According to Boltzmann equation in PET-MAD, on a structure that the potential relaxed and DFT didn't, Ag₂CdGeSe₄ (I4̄) (temperature: 300) has an isotropic average of the lattice thermal conductivity κl at 300 K from MLP-based BTE calculations of 0.49 W/m·K, a BTE-calculated κ_latt in the direction of easiest heat flow at 300 K (ML interatomic potential) of 0.51 W/m·K, a smallest principal value of the MLIP-based BTE lattice thermal conductivity tensor at 300 K of 0.46 W/m·K, a lattice thermal conductivity anisotropy ratio κ_max/κ_min at 300 K (BTE, machine-learned potential) of 1.10, a Tr(κL)/3 of the isotope-pure crystal at 300 K from the phonon Boltzmann equation with an ML interatomic potential of 0.50 W/m·K and a mean relative phonon linewidth at 300 K (BTE, machine-learning potential) of 7.68 %. At the Boltzmann equation in PET-MAD, on a structure that the potential relaxed and DFT didn't level, LuOs₃IrP₁₂ (R3̄) (temperature: 300) shows an isotropic average of the lattice thermal conductivity κl at 300 K from MLP-based BTE calculations of 3.01 W/m·K, a BTE-calculated κ_latt in the direction of easiest heat flow at 300 K (ML interatomic potential) of 3.29 W/m·K, a smallest principal value of the MLIP-based BTE lattice thermal conductivity tensor at 300 K of 2.87 W/m·K, a lattice thermal conductivity anisotropy ratio κ_max/κ_min at 300 K (BTE, machine-learned potential) of 1.15, a Tr(κL)/3 of the isotope-pure crystal at 300 K from the phonon Boltzmann equation with an ML interatomic potential of 3.03 W/m·K and a mean relative phonon linewidth at 300 K (BTE, machine-learning potential) of 2.69 %. At the Boltzmann equation in PET-OMat, on a structure that the potential relaxed and DFT didn't level, praseodymium bromide (P6₃/m) (temperature: 300) shows an isotropic average of the lattice thermal conductivity κl at 300 K from MLP-based BTE calculations of 1.08 W/m·K, a BTE-calculated κ_latt in the direction of easiest heat flow at 300 K (ML interatomic potential) of 1.74 W/m·K, a smallest principal value of the MLIP-based BTE lattice thermal conductivity tensor at 300 K of 0.75 W/m·K, a lattice thermal conductivity anisotropy ratio κ_max/κ_min at 300 K (BTE, machine-learned potential) of 2.33, a Tr(κL)/3 of the isotope-pure crystal at 300 K from the phonon Boltzmann equation with an ML interatomic potential of 1.08 W/m·K and a mean relative phonon linewidth at 300 K (BTE, machine-learning potential) of 3.39 %. At the Boltzmann equation in PET-MAD, on a structure that the potential relaxed and DFT didn't level, LiCu₂VS₄ (P222) (temperature: 300) shows an isotropic average of the lattice thermal conductivity κl at 300 K from MLP-based BTE calculations of 5.10 W/m·K, a BTE-calculated κ_latt in the direction of easiest heat flow at 300 K (ML interatomic potential) of 7.83 W/m·K, a smallest principal value of the MLIP-based BTE lattice thermal conductivity tensor at 300 K of 1.53 W/m·K, a lattice thermal conductivity anisotropy ratio κ_max/κ_min at 300 K (BTE, machine-learned potential) of 5.13, a Tr(κL)/3 of the isotope-pure crystal at 300 K from the phonon Boltzmann equation with an ML interatomic potential of 5.13 W/m·K and a mean relative phonon linewidth at 300 K (BTE, machine-learning potential) of 2.83 %. At the Boltzmann equation in PET-MAD, on a structure that the potential relaxed and DFT didn't level, strontium germanate (C2/c) (temperature: 300) shows an isotropic average of the lattice thermal conductivity κl at 300 K from MLP-based BTE calculations of 2.00 W/m·K, a BTE-calculated κ_latt in the direction of easiest heat flow at 300 K (ML interatomic potential) of 2.38 W/m·K, a smallest principal value of the MLIP-based BTE lattice thermal conductivity tensor at 300 K of 1.78 W/m·K, a lattice thermal conductivity anisotropy ratio κ_max/κ_min at 300 K (BTE, machine-learned potential) of 1.34, a Tr(κL)/3 of the isotope-pure crystal at 300 K from the phonon Boltzmann equation with an ML interatomic potential of 2.00 W/m·K and a mean relative phonon linewidth at 300 K (BTE, machine-learning potential) of 3.72 %. According to Boltzmann equation in PET-MAD, on a structure that the potential relaxed and DFT didn't, CsSn₃Sb₃ (Pnma) (temperature: 300) has an isotropic average of the lattice thermal conductivity κl at 300 K from MLP-based BTE calculations of 0.93 W/m·K, a BTE-calculated κ_latt in the direction of easiest heat flow at 300 K (ML interatomic potential) of 1.96 W/m·K, a smallest principal value of the MLIP-based BTE lattice thermal conductivity tensor at 300 K of 0.34 W/m·K, a lattice thermal conductivity anisotropy ratio κ_max/κ_min at 300 K (BTE, machine-learned potential) of 5.80, a Tr(κL)/3 of the isotope-pure crystal at 300 K from the phonon Boltzmann equation with an ML interatomic potential of 0.94 W/m·K and a mean relative phonon linewidth at 300 K (BTE, machine-learning potential) of 1.51 %. According to Boltzmann equation in PET-OMat, on a structure that the potential relaxed and DFT didn't, Cu₆HfO₈ (Fm3̄m) (temperature: 300, grain: 50) has an isotropic average of the lattice thermal conductivity κl at 300 K from MLP-based BTE calculations of 8.41 W/m·K, a BTE-calculated κ_latt in the direction of easiest heat flow at 300 K (ML interatomic potential) of 8.41 W/m·K, a smallest principal value of the MLIP-based BTE lattice thermal conductivity tensor at 300 K of 8.41 W/m·K, a lattice thermal conductivity anisotropy ratio κ_max/κ_min at 300 K (BTE, machine-learned potential) of 1.00, a Tr(κL)/3 of the isotope-pure crystal at 300 K from the phonon Boltzmann equation with an ML interatomic potential of 8.48 W/m·K and a mean relative phonon linewidth at 300 K (BTE, machine-learning potential) of 2.33 %. At the Boltzmann equation in PET-MAD, on a structure that the potential relaxed and DFT didn't level, Ta₉Ir₈AuZnGe₈ (P31m) (temperature: 300) shows an isotropic average of the lattice thermal conductivity κl at 300 K from MLP-based BTE calculations of 14.14 W/m·K, a BTE-calculated κ_latt in the direction of easiest heat flow at 300 K (ML interatomic potential) of 14.41 W/m·K, a smallest principal value of the MLIP-based BTE lattice thermal conductivity tensor at 300 K of 14.01 W/m·K, a lattice thermal conductivity anisotropy ratio κ_max/κ_min at 300 K (BTE, machine-learned potential) of 1.03, a Tr(κL)/3 of the isotope-pure crystal at 300 K from the phonon Boltzmann equation with an ML interatomic potential of 14.30 W/m·K and a mean relative phonon linewidth at 300 K (BTE, machine-learning potential) of 0.29 %. According to Boltzmann equation in PET-MAD, on a structure that the potential relaxed and DFT didn't, ScAl₂TiO₆ (R3) (temperature: 300, grain: 20) has an isotropic average of the lattice thermal conductivity κl at 300 K from MLP-based BTE calculations of 11.49 W/m·K, a BTE-calculated κ_latt in the direction of easiest heat flow at 300 K (ML interatomic potential) of 11.92 W/m·K, a smallest principal value of the MLIP-based BTE lattice thermal conductivity tensor at 300 K of 10.64 W/m·K, a lattice thermal conductivity anisotropy ratio κ_max/κ_min at 300 K (BTE, machine-learned potential) of 1.12, a Tr(κL)/3 of the isotope-pure crystal at 300 K from the phonon Boltzmann equation with an ML interatomic potential of 11.53 W/m·K and a mean relative phonon linewidth at 300 K (BTE, machine-learning potential) of 1.42 %. According to Boltzmann equation in PET-OMat, on a structure that the potential relaxed and DFT didn't, CaCr₂VO₆ (Cmc2₁) (temperature: 300) has an isotropic average of the lattice thermal conductivity κl at 300 K from MLP-based BTE calculations of 6.82 W/m·K, a BTE-calculated κ_latt in the direction of easiest heat flow at 300 K (ML interatomic potential) of 8.84 W/m·K, a smallest principal value of the MLIP-based BTE lattice thermal conductivity tensor at 300 K of 2.81 W/m·K, a lattice thermal conductivity anisotropy ratio κ_max/κ_min at 300 K (BTE, machine-learned potential) of 3.15, a Tr(κL)/3 of the isotope-pure crystal at 300 K from the phonon Boltzmann equation with an ML interatomic potential of 6.87 W/m·K and a mean relative phonon linewidth at 300 K (BTE, machine-learning potential) of 1.65 %. At the Boltzmann equation in PET-MAD, on a structure that the potential relaxed and DFT didn't level, ordered Cu₂ZnSn₀.₅Si₀.₅Te₄ (P4̄) (temperature: 300) shows an isotropic average of the lattice thermal conductivity κl at 300 K from MLP-based BTE calculations of 7.60 W/m·K, a BTE-calculated κ_latt in the direction of easiest heat flow at 300 K (ML interatomic potential) of 7.77 W/m·K, a smallest principal value of the MLIP-based BTE lattice thermal conductivity tensor at 300 K of 7.26 W/m·K, a lattice thermal conductivity anisotropy ratio κ_max/κ_min at 300 K (BTE, machine-learned potential) of 1.07, a Tr(κL)/3 of the isotope-pure crystal at 300 K from the phonon Boltzmann equation with an ML interatomic potential of 7.77 W/m·K and a mean relative phonon linewidth at 300 K (BTE, machine-learning potential) of 1.19 %. At the Boltzmann equation in PET-MAD, on a structure that the potential relaxed and DFT didn't level, Lu₂GeSiO₇ (Cm) (temperature: 300) shows an isotropic average of the lattice thermal conductivity κl at 300 K from MLP-based BTE calculations of 3.74 W/m·K, a BTE-calculated κ_latt in the direction of easiest heat flow at 300 K (ML interatomic potential) of 4.55 W/m·K, a smallest principal value of the MLIP-based BTE lattice thermal conductivity tensor at 300 K of 3.33 W/m·K, a lattice thermal conductivity anisotropy ratio κ_max/κ_min at 300 K (BTE, machine-learned potential) of 1.37, a Tr(κL)/3 of the isotope-pure crystal at 300 K from the phonon Boltzmann equation with an ML interatomic potential of 3.74 W/m·K and a mean relative phonon linewidth at 300 K (BTE, machine-learning potential) of 3.01 %. At the Boltzmann equation in PET-OMat, on a structure that the potential relaxed and DFT didn't level, Tb₂GeO₅ (C2/c) (temperature: 300) shows an isotropic average of the lattice thermal conductivity κl at 300 K from MLP-based BTE calculations of 2.09 W/m·K, a BTE-calculated κ_latt in the direction of easiest heat flow at 300 K (ML interatomic potential) of 2.24 W/m·K, a smallest principal value of the MLIP-based BTE lattice thermal conductivity tensor at 300 K of 1.89 W/m·K, a lattice thermal conductivity anisotropy ratio κ_max/κ_min at 300 K (BTE, machine-learned potential) of 1.19, a Tr(κL)/3 of the isotope-pure crystal at 300 K from the phonon Boltzmann equation with an ML interatomic potential of 2.09 W/m·K and a mean relative phonon linewidth at 300 K (BTE, machine-learning potential) of 2.52 %. At the Boltzmann equation in PET-MAD, on a structure that the potential relaxed and DFT didn't level, OsGa₂ (Fddd) (temperature: 300) shows an isotropic average of the lattice thermal conductivity κl at 300 K from MLP-based BTE calculations of 8.41 W/m·K, a BTE-calculated κ_latt in the direction of easiest heat flow at 300 K (ML interatomic potential) of 10.17 W/m·K, a smallest principal value of the MLIP-based BTE lattice thermal conductivity tensor at 300 K of 6.80 W/m·K, a lattice thermal conductivity anisotropy ratio κ_max/κ_min at 300 K (BTE, machine-learned potential) of 1.50, a Tr(κL)/3 of the isotope-pure crystal at 300 K from the phonon Boltzmann equation with an ML interatomic potential of 8.52 W/m·K and a mean relative phonon linewidth at 300 K (BTE, machine-learning potential) of 1.05 %. According to Boltzmann equation in PET-MAD, on a structure that the potential relaxed and DFT didn't, CsAlSi₁₆ (Fd3̄m) (temperature: 300) has an isotropic average of the lattice thermal conductivity κl at 300 K from MLP-based BTE calculations of 9.86 W/m·K, a BTE-calculated κ_latt in the direction of easiest heat flow at 300 K (ML interatomic potential) of 9.86 W/m·K, a smallest principal value of the MLIP-based BTE lattice thermal conductivity tensor at 300 K of 9.86 W/m·K, a lattice thermal conductivity anisotropy ratio κ_max/κ_min at 300 K (BTE, machine-learned potential) of 1.00, a Tr(κL)/3 of the isotope-pure crystal at 300 K from the phonon Boltzmann equation with an ML interatomic potential of 10.14 W/m·K and a mean relative phonon linewidth at 300 K (BTE, machine-learning potential) of 0.47 %. According to Boltzmann equation in PET-MAD, on a structure that the potential relaxed and DFT didn't, copper tantalum selenide (P4̄3m) (temperature: 300) has an isotropic average of the lattice thermal conductivity κl at 300 K from MLP-based BTE calculations of 5.97 W/m·K, a BTE-calculated κ_latt in the direction of easiest heat flow at 300 K (ML interatomic potential) of 5.97 W/m·K, a smallest principal value of the MLIP-based BTE lattice thermal conductivity tensor at 300 K of 5.97 W/m·K, a lattice thermal conductivity anisotropy ratio κ_max/κ_min at 300 K (BTE, machine-learned potential) of 1.00, a Tr(κL)/3 of the isotope-pure crystal at 300 K from the phonon Boltzmann equation with an ML interatomic potential of 6.02 W/m·K and a mean relative phonon linewidth at 300 K (BTE, machine-learning potential) of 2.57 %. According to Boltzmann equation in PET-OMat, on a structure that the potential relaxed and DFT didn't, Nd3Ni2Sb3O14 (C2) (temperature: 300) (remark: without scattering by spins) has an isotropic average of the lattice thermal conductivity κl at 300 K from MLP-based BTE calculations of 3.31 W/m·K and a Tr(κL)/3 of the isotope-pure crystal at 300 K from the phonon Boltzmann equation with an ML interatomic potential of 3.33 W/m·K. At the Boltzmann equation in PET-MAD, on a structure that the potential relaxed and DFT didn't level, ZnGa₂GeN₄ (I4̄) (temperature: 300) shows an isotropic average of the lattice thermal conductivity κl at 300 K from MLP-based BTE calculations of 85.56 W/m·K, a BTE-calculated κ_latt in the direction of easiest heat flow at 300 K (ML interatomic potential) of 86.48 W/m·K, a smallest principal value of the MLIP-based BTE lattice thermal conductivity tensor at 300 K of 83.73 W/m·K, a lattice thermal conductivity anisotropy ratio κ_max/κ_min at 300 K (BTE, machine-learned potential) of 1.03, a Tr(κL)/3 of the isotope-pure crystal at 300 K from the phonon Boltzmann equation with an ML interatomic potential of 96.58 W/m·K and a mean relative phonon linewidth at 300 K (BTE, machine-learning potential) of 0.33 %. At the Boltzmann equation in PET-MAD, on a structure that the potential relaxed and DFT didn't level, yttrium borate (R3̄c) (temperature: 300) shows an isotropic average of the lattice thermal conductivity κl at 300 K from MLP-based BTE calculations of 6.88 W/m·K, a BTE-calculated κ_latt in the direction of easiest heat flow at 300 K (ML interatomic potential) of 7.31 W/m·K, a smallest principal value of the MLIP-based BTE lattice thermal conductivity tensor at 300 K of 6.66 W/m·K, a lattice thermal conductivity anisotropy ratio κ_max/κ_min at 300 K (BTE, machine-learned potential) of 1.10, a Tr(κL)/3 of the isotope-pure crystal at 300 K from the phonon Boltzmann equation with an ML interatomic potential of 6.96 W/m·K and a mean relative phonon linewidth at 300 K (BTE, machine-learning potential) of 1.90 %. At the Boltzmann equation in PET-MAD, on a structure that the potential relaxed and DFT didn't level, CuPdO2 (Pmna) (temperature: 300) shows an isotropic average of the lattice thermal conductivity κl at 300 K from MLP-based BTE calculations of 35.61 W/m·K, a BTE-calculated κ_latt in the direction of easiest heat flow at 300 K (ML interatomic potential) of 37.78 W/m·K, a smallest principal value of the MLIP-based BTE lattice thermal conductivity tensor at 300 K of 32.05 W/m·K, a lattice thermal conductivity anisotropy ratio κ_max/κ_min at 300 K (BTE, machine-learned potential) of 1.18, a Tr(κL)/3 of the isotope-pure crystal at 300 K from the phonon Boltzmann equation with an ML interatomic potential of 37.17 W/m·K and a mean relative phonon linewidth at 300 K (BTE, machine-learning potential) of 0.93 %. At the Boltzmann equation in PET-MAD, on a structure that the potential relaxed and DFT didn't level, lanthanum borate (Pnma) (temperature: 300) shows an isotropic average of the lattice thermal conductivity κl at 300 K from MLP-based BTE calculations of 3.34 W/m·K, a BTE-calculated κ_latt in the direction of easiest heat flow at 300 K (ML interatomic potential) of 3.65 W/m·K, a smallest principal value of the MLIP-based BTE lattice thermal conductivity tensor at 300 K of 3.06 W/m·K, a lattice thermal conductivity anisotropy ratio κ_max/κ_min at 300 K (BTE, machine-learned potential) of 1.19, a Tr(κL)/3 of the isotope-pure crystal at 300 K from the phonon Boltzmann equation with an ML interatomic potential of 3.59 W/m·K and a mean relative phonon linewidth at 300 K (BTE, machine-learning potential) of 2.52 %. According to Boltzmann equation in PET-MAD, on a structure that the potential relaxed and DFT didn't, CsInSb₄ (Pnma) (temperature: 300) has an isotropic average of the lattice thermal conductivity κl at 300 K from MLP-based BTE calculations of 1.08 W/m·K, a BTE-calculated κ_latt in the direction of easiest heat flow at 300 K (ML interatomic potential) of 2.17 W/m·K, a smallest principal value of the MLIP-based BTE lattice thermal conductivity tensor at 300 K of 0.53 W/m·K, a lattice thermal conductivity anisotropy ratio κ_max/κ_min at 300 K (BTE, machine-learned potential) of 4.11, a Tr(κL)/3 of the isotope-pure crystal at 300 K from the phonon Boltzmann equation with an ML interatomic potential of 1.09 W/m·K and a mean relative phonon linewidth at 300 K (BTE, machine-learning potential) of 1.34 %. According to Boltzmann equation in PET-OMat, on a structure that the potential relaxed and DFT didn't, Ag₂ZnSiTe₄ (I4̄) (temperature: 300) has an isotropic average of the lattice thermal conductivity κl at 300 K from MLP-based BTE calculations of 1.03 W/m·K, a BTE-calculated κ_latt in the direction of easiest heat flow at 300 K (ML interatomic potential) of 1.04 W/m·K, a smallest principal value of the MLIP-based BTE lattice thermal conductivity tensor at 300 K of 1.03 W/m·K, a lattice thermal conductivity anisotropy ratio κ_max/κ_min at 300 K (BTE, machine-learned potential) of 1.01, a Tr(κL)/3 of the isotope-pure crystal at 300 K from the phonon Boltzmann equation with an ML interatomic potential of 1.05 W/m·K and a mean relative phonon linewidth at 300 K (BTE, machine-learning potential) of 4.68 %. According to Boltzmann equation in PET-MAD, on a structure that the potential relaxed and DFT didn't, AgZn₄Pd₂AuO₈ (Pmmm) (temperature: 300) has an isotropic average of the lattice thermal conductivity κl at 300 K from MLP-based BTE calculations of 9.68 W/m·K, a BTE-calculated κ_latt in the direction of easiest heat flow at 300 K (ML interatomic potential) of 17.98 W/m·K, a smallest principal value of the MLIP-based BTE lattice thermal conductivity tensor at 300 K of 4.74 W/m·K, a lattice thermal conductivity anisotropy ratio κ_max/κ_min at 300 K (BTE, machine-learned potential) of 3.79, a Tr(κL)/3 of the isotope-pure crystal at 300 K from the phonon Boltzmann equation with an ML interatomic potential of 10.14 W/m·K and a mean relative phonon linewidth at 300 K (BTE, machine-learning potential) of 1.31 %. According to Boltzmann equation in PET-MAD, on a structure that the potential relaxed and DFT didn't, Cu₃NbTeSe₃ (R3m) (temperature: 300) has an isotropic average of the lattice thermal conductivity κl at 300 K from MLP-based BTE calculations of 1.86 W/m·K, a BTE-calculated κ_latt in the direction of easiest heat flow at 300 K (ML interatomic potential) of 1.90 W/m·K, a smallest principal value of the MLIP-based BTE lattice thermal conductivity tensor at 300 K of 1.84 W/m·K, a lattice thermal conductivity anisotropy ratio κ_max/κ_min at 300 K (BTE, machine-learned potential) of 1.04, a Tr(κL)/3 of the isotope-pure crystal at 300 K from the phonon Boltzmann equation with an ML interatomic potential of 1.87 W/m·K and a mean relative phonon linewidth at 300 K (BTE, machine-learning potential) of 4.65 %. According to Boltzmann equation in PET-MAD, on a structure that the potential relaxed and DFT didn't, SrBiScHfO₆ (R3) (temperature: 300) has an isotropic average of the lattice thermal conductivity κl at 300 K from MLP-based BTE calculations of 1.89 W/m·K, a BTE-calculated κ_latt in the direction of easiest heat flow at 300 K (ML interatomic potential) of 2.00 W/m·K, a smallest principal value of the MLIP-based BTE lattice thermal conductivity tensor at 300 K of 1.66 W/m·K, a lattice thermal conductivity anisotropy ratio κ_max/κ_min at 300 K (BTE, machine-learned potential) of 1.21, a Tr(κL)/3 of the isotope-pure crystal at 300 K from the phonon Boltzmann equation with an ML interatomic potential of 1.89 W/m·K and a mean relative phonon linewidth at 300 K (BTE, machine-learning potential) of 6.77 %. According to Boltzmann equation in PET-MAD, on a structure that the potential relaxed and DFT didn't, cadmium orthovanadate (P2₁/c) (temperature: 300) has an isotropic average of the lattice thermal conductivity κl at 300 K from MLP-based BTE calculations of 0.85 W/m·K, a BTE-calculated κ_latt in the direction of easiest heat flow at 300 K (ML interatomic potential) of 1.01 W/m·K, a smallest principal value of the MLIP-based BTE lattice thermal conductivity tensor at 300 K of 0.76 W/m·K, a lattice thermal conductivity anisotropy ratio κ_max/κ_min at 300 K (BTE, machine-learned potential) of 1.33, a Tr(κL)/3 of the isotope-pure crystal at 300 K from the phonon Boltzmann equation with an ML interatomic potential of 0.85 W/m·K and a mean relative phonon linewidth at 300 K (BTE, machine-learning potential) of 7.53 %. According to Boltzmann equation in PET-MAD, on a structure that the potential relaxed and DFT didn't, HgZn₂Be₇Te₁₀ (P4̄m2) (temperature: 300) has an isotropic average of the lattice thermal conductivity κl at 300 K from MLP-based BTE calculations of 7.30 W/m·K, a BTE-calculated κ_latt in the direction of easiest heat flow at 300 K (ML interatomic potential) of 9.45 W/m·K, a smallest principal value of the MLIP-based BTE lattice thermal conductivity tensor at 300 K of 3.01 W/m·K, a lattice thermal conductivity anisotropy ratio κ_max/κ_min at 300 K (BTE, machine-learned potential) of 3.14, a Tr(κL)/3 of the isotope-pure crystal at 300 K from the phonon Boltzmann equation with an ML interatomic potential of 8.31 W/m·K and a mean relative phonon linewidth at 300 K (BTE, machine-learning potential) of 1.03 %. At the Boltzmann equation in PET-MAD, on a structure that the potential relaxed and DFT didn't level, CdSe (P42/mnm) (temperature: 300) shows an isotropic average of the lattice thermal conductivity κl at 300 K from MLP-based BTE calculations of 2.42 W/m·K, a BTE-calculated κ_latt in the direction of easiest heat flow at 300 K (ML interatomic potential) of 2.94 W/m·K, a smallest principal value of the MLIP-based BTE lattice thermal conductivity tensor at 300 K of 2.17 W/m·K, a lattice thermal conductivity anisotropy ratio κ_max/κ_min at 300 K (BTE, machine-learned potential) of 1.35, a Tr(κL)/3 of the isotope-pure crystal at 300 K from the phonon Boltzmann equation with an ML interatomic potential of 2.45 W/m·K and a mean relative phonon linewidth at 300 K (BTE, machine-learning potential) of 3.71 %. Measurements on CdSe (hexagonal, P63mc) find a thermal conductivity of 0.09 W/(cm K). According to Boltzmann equation in PET-MAD, on a structure that the potential relaxed and DFT didn't, magnesium telluride (F4̄3m) (temperature: 300) has an isotropic average of the lattice thermal conductivity κl at 300 K from MLP-based BTE calculations of 17.02 W/m·K, a BTE-calculated κ_latt in the direction of easiest heat flow at 300 K (ML interatomic potential) of 17.02 W/m·K, a smallest principal value of the MLIP-based BTE lattice thermal conductivity tensor at 300 K of 17.02 W/m·K, a lattice thermal conductivity anisotropy ratio κ_max/κ_min at 300 K (BTE, machine-learned potential) of 1.00, a Tr(κL)/3 of the isotope-pure crystal at 300 K from the phonon Boltzmann equation with an ML interatomic potential of 17.86 W/m·K and a mean relative phonon linewidth at 300 K (BTE, machine-learning potential) of 0.87 %. According to Boltzmann equation in PET-MAD, on a structure that the potential relaxed and DFT didn't, zinc sulfide (F4̄3m) (temperature: 300) has an isotropic average of the lattice thermal conductivity κl at 300 K from MLP-based BTE calculations of 44.97 W/m·K, a BTE-calculated κ_latt in the direction of easiest heat flow at 300 K (ML interatomic potential) of 44.97 W/m·K, a smallest principal value of the MLIP-based BTE lattice thermal conductivity tensor at 300 K of 44.97 W/m·K, a lattice thermal conductivity anisotropy ratio κ_max/κ_min at 300 K (BTE, machine-learned potential) of 1.00, a Tr(κL)/3 of the isotope-pure crystal at 300 K from the phonon Boltzmann equation with an ML interatomic potential of 51.68 W/m·K and a mean relative phonon linewidth at 300 K (BTE, machine-learning potential) of 1.83 %. Experimentally, ZnS (F-43m) has a thermal conductivity of 27 W/(m K) (300 K). According to Boltzmann equation in PET-MAD, on a structure that the potential relaxed and DFT didn't, ordered Mg₀.₅Zn₀.₅Te (P4̄m2) (temperature: 300) has an isotropic average of the lattice thermal conductivity κl at 300 K from MLP-based BTE calculations of 14.73 W/m·K, a BTE-calculated κ_latt in the direction of easiest heat flow at 300 K (ML interatomic potential) of 15.68 W/m·K, a smallest principal value of the MLIP-based BTE lattice thermal conductivity tensor at 300 K of 12.84 W/m·K, a lattice thermal conductivity anisotropy ratio κ_max/κ_min at 300 K (BTE, machine-learned potential) of 1.22, a Tr(κL)/3 of the isotope-pure crystal at 300 K from the phonon Boltzmann equation with an ML interatomic potential of 15.37 W/m·K and a mean relative phonon linewidth at 300 K (BTE, machine-learning potential) of 0.82 %.